First-principles data

Crystal; Symmetry; Case; Method; Calculated E_gap [eV]; measured
HfZrSi2C4; P3m1; -; r²SCAN; 1.09; -
rhombohedral FeIr2Zn; R-3m, No. 166; uudd state; AM05; 0.00; -
X2-yttrium oxyorthosilicate; -; -; CAM-B3LYP; 9.69; optical gap = 6.69 eV (8 K)
monoclinic C26H16O2; P2_1/c, No. 14; at p = 0.5 GPa; SCAN0; 3.30; -